First-principles data

tetratantalum hafnium pentacarbide (R-3m, #166), (0001) plane strained biaxially by -1%
functional: GGA-PBEsol
volume: 11 Å³/atom

A15 V3Ni
functional: GGA-PBE
volume: 13 Å³/atom

HgZnSeTe (P3m1)
functional: PET-OMAD-S+D3(BJ) (machine-learned potential)
volume: 27 Å³/atom

ScYO3 (R-3c, #167)
functional: DFT-LDA
volume: 13 Å³/atom

GeSi2O6 (C2)
functional: GGA-PBE
volume: 14 Å³/atom

In2PAs (P3m1)
functional: SevenNet-l3i5 (machine-learned potential)
volume: 28 Å³/atom

tungsten trisulfide (P4/ncc, #130)
functional: r²SCAN
volume: 25 Å³/atom

Sn2S2SeTe (P3m1, #156), (0001) plane strained biaxially by +2%
functional: PBE+D3(BJ)
volume: 26 Å³/atom

CsRbPdHgI6 (P4/nmm, #129)
functional: MACE-MPA-0 (machine-learned potential)
volume: 46 Å³/atom

Ge5Si9 (R3m), -3% biaxial strain in the (10-10) plane
functional: Tersoff (force field)
volume: 20 Å³/atom

Pb3HfZr2Se9 (P3m1), at 2 GPa
functional: GGA-PBEsol
volume: 28 Å³/atom

tungsten(VI) oxide (Pm-3m, #221), uniaxial [001] strain of -0.8%
functional: WC
volume: 14 Å³/atom
observed: unstrained WO3 (P21/c): volume 13.24 Å³/atom (diffraction)

Ge2HfSnO6 (I4mm, #107), external pressure of 6 GPa
functional: PW91+U
volume: 13 Å³/atom

SnSi4C5 (R3m)
functional: PET-OMat-S (machine-learned potential)
volume: 12 Å³/atom

BiVO3 (R3m)
functional: MACE-MPA-0 (machine-learned potential)
volume: 14 Å³/atom

Hf3ZrO8 (P-4m2, #115), (001) plane strained biaxially by -2.4%
functional: PET-OMAD-S (machine-learned potential)
volume: 11 Å³/atom

Cs2ZrF4Br2 (P4/mmm), +1% uniaxial strain along [001]
functional: GGA-PBE
volume: 28 Å³/atom

pyrochlore Sc2Si2O7 (Fd-3m), at 6 GPa
functional: CHGNet 0.3.0 (machine-learned potential)
volume: 9 Å³/atom
observed: Sc2Si2O7 (C2/m) at ambient pressure: volume 11.47 Å³/atom (diffraction)

V4NbN5 (R-3m, #166)
functional: GGA-PBEsol
volume: 9 Å³/atom

Ti2SiGe (P2/m, #10), uniaxial [100] strain of -3.6%
functional: GGA-PBEsol
volume: 15 Å³/atom

GeTa3C3Sn (R3m, #160)
functional: GGA-PBEsol
volume: 16 Å³/atom

Sc2PCl (Fmmm, #69), external pressure of 3 GPa
functional: r²SCAN
volume: 19 Å³/atom

Ba2FeNbO6 (P4/mmm), +2.4% uniaxial strain along [001]
functional: PET-OMat-S (machine-learned potential)
remark: not the ground state
volume: 14 Å³/atom

Au2PbPSb (Amm2, #38), (001) plane strained biaxially by +1.5%
functional: SevenNet-l3i5 (machine-learned potential)
volume: 27 Å³/atom

Sr2PbO3 (Immm, #71)
functional: SevenNet-0 (machine-learned potential)
volume: 18 Å³/atom

NaIO2F2 (Cmcm, #63), (010) plane strained biaxially by -1.2%
functional: PET-MAD-S 1.6 (machine-learned potential)
volume: 15 Å³/atom
observed: unstrained NaIO2F2 (Cmcm): volume 15.43 Å³/atom (293 K, diffraction)

K3NaTe2O8 (P-3m1)
functional: SevenNet-0+D3(BJ) (machine-learned potential)
volume: 18 Å³/atom

TlInAsBr (Fmmm, #69), (100) plane strained biaxially by +1%
functional: GGA-PBEsol
volume: 28 Å³/atom

L10 iron palladium
functional: GGA-PBEsol
volume: 13 Å³/atom

TiWCr2C2 (P4mm), +1.5% uniaxial strain along [110]
functional: PET-MAD-S 1.6 (machine-learned potential)
volume: 11 Å³/atom

W2Re2SSe7 (Pm, #6)
functional: rVV10
volume: 21 Å³/atom

NbSnO4 (Cmmm, #65), external pressure of 3 GPa
functional: vdW-DF2
volume: 14 Å³/atom